| formula | symmetry | system | functional | calculated band gap [eV] | experiment |
|---|---|---|---|---|---|
| ZnCo2O4 | Fd-3m, #227 | cell and ions relaxed in r2SCAN+U | LC-ωPBE | 9.2 | ZnCo2O4 (Fd-3m): band gap = 1.3 eV (film, x-ray photoemission and absorption with optical spectroscopy) |
| rhombohedral CsGeI3 | - | r2SCAN+rVV10 optimized structure | QSGW with the vertex | 1.5 | band gap = 1.63 eV |
| LiAl(PO4)(OH) | P-1 | - | GGA-PBEsol | 5.8 | - |
| ε-FeSi | - | - | r2SCAN0 | 0.8 | band gap = 0.06 eV (B20 cubic chiral, single crystal, electrical resistivity) |
| monoclinic GaTe | C2/m | on the r2SCAN+rVV10 structure | G₀W₀@r2SCAN | 1.9 | band gap = 1.66 eV (layered, 300 K) |
| euclase (BeAlSiO4(OH)) | - | - | revTPSS | 5.7 | - |
| Cr3Si | Pm-3n | - | r2SCAN+rVV10 | 0.0 | band gap = 0 eV (A15, metallic, no gap) |
| fluorite TbO2 | Fm-3m | 4f electrons in the valence | r2SCANh | 2.1 | optical gap = 2.0 eV (for charge transfer from O 2p to Tb 4f, at an unstated temperature, by diffuse reflectance) |
| defect chalcopyrite CdGa2S4 | - | - | PBE0 | 4.0 | band gap = 3.44 eV (298 K, direct; nature of gap disputed, absorption) |
| Bi12SiO20 | I23, #197 | geometry: r2SCAN | PBEsol-1/2 | 4.2 | band gap = 3.25 eV (single crystal, spectroscopic ellipsometry) |
| CaZnOS | P6_3mc, #186 | geometry: r2SCAN | G₀W₀@PBE | 4.3 | band gap = 3.7 eV (hexagonal) |
| OsO4 | C2/c | - | vdW-DF3-opt2 | 3.2 | - |
| B20 RuGe | P213 | - | HSE | 0.6 | band gap = 0.15 eV (B20 cubic, ceramic, electrical resistivity) |
| BaCu2GeS4 | P3_121, #152 | - | B3LYP | 2.5 | band gap = 2.47 eV (powder) |
| MgIn2S4 | Imma | - | PBE+D3 | 1.1 | - |
| tephroite (Mn2SiO4) | - | - | MS2 | 1.8 | - |